DFT results

Crystal & Symmetry & System & Functional & Remark & Volume [Å³/atom] & measured \\
\hline
As2B3Sb & Imm2, #44 & - & DFT (PBEsol) & - & 15.0 & - \\
AgGa3Sc2 & Pmm2, #25 & - & hybrid DFT (HSE06) & - & 18.2 & - \\
K2Na2OSe & P4mm, #99 & (100)-plane biaxial strain: +0.8% & PET-OMat-S (machine-learned potential) & - & 23.8 & - \\
La4CuZn & P4/mmm & - & PET-OMAD-S (machine-learned potential) & doubtful: it relaxed to a cell whose proportions differ from the given one's by over 8% & 26.8 & - \\
Ag2BeO4Pb & I-4, #82 & - & DFT (PBEsol) & - & 13.3 & - \\
GaI5Na4 & I4/m, #87 & - & MACE-MPA-0 (machine-learned potential) & - & 35.5 & - \\
ordered Mg0.75Cd0.125Zn0.125 & I4/mmm, #139 & - & BLYP & - & 22.4 & - \\
Cd2MgSTe3Zn & Amm2, #38 & - & DFT (PBEsol) & - & 29.7 & - \\
calcium metavanadate (CaV2O6) & C2/m, #12 & - & PET-MAD-S 1.6 (machine-learned potential) & - & 15.4 & - \\
SrCaLa4In2N2 & I4/mmm & +2.4% uniaxial strain along [110] & CHGNet 0.3.0 (machine-learned potential) & - & 27.4 & - \\
BeZnSe2 & Pna21 & - & DFT (PBEsol) & - & 19.4 & - \\
MgHg3ZnTe5 & R3m & - & PET-OMAD-S (machine-learned potential) & - & 33.0 & - \\
marcasite ferrous disulfide & Pnnm, #58 & at a pressure of 2 GPa & mBEEF & - & 13.3 & FeS2 (Pnnm) at ambient pressure: volume 13.61 Å³/atom (diffraction) \\
AgBrCl3Ga & P1, #1 & - & hybrid DFT (HSE06) & - & 33.6 & - \\
Al2Mo3 & P4/mbm, #127 & - & r2SCAN+rVV10 & - & 15.1 & - \\
Al3As2GaP2 & Cmm2, #35 & - & HSE12 & - & 21.6 & - \\
As3Nb3PSb2Ta3 & C2, #5 & (001)-plane biaxial strain: -2.25% & r2SCANh & - & 17.6 & - \\
beryllium monosulfide (BeS) & P-3m1, #164 & - & SevenNet-0+D3(BJ) (machine-learned potential) & - & 16.0 & - \\
AgCLu2Ru & P4/mmm, #123 & - & SevenNet-0 (machine-learned potential) & - & 18.3 & - \\
Ga3GeMg6Si2 & C2, #5 & - & DFT (PBEsol) & - & 19.2 & - \\
NiPtRu2 & Cmmm, #65 & (100)-plane biaxial strain: +2.4% & DFT (r2SCAN) & - & 13.7 & - \\
Pb2Zr & P2_1/m, #11 & - & hybrid DFT (HSE06) & - & 25.1 & - \\
AgCu5Ru2 & P4/mmm, #123 & - & MS1 & - & 12.7 & - \\
AlHgSbTe & R3m, #160 & - & PET-OMAD-S+D3(BJ) (machine-learned potential) & - & 30.4 & - \\